Calculated properties

hexagonal Mo1 Se3 Te1 W1 [P-6m2] | DFT-HSE06 | calculated max. energy gap near EF 0.949 eV | calculated HOMO-LUMO gap 0.949 eV
orthorhombic perovskite BaTiO3, Zr_{Ti} center, 1 in 8 | vdW-DF3-opt2 | calculated max. energy gap near EF 2.384 eV | calculated HOMO-LUMO gap 2.384 eV [lab value: undoped BaTiO3 (P4mm): band gap 3.2 eV]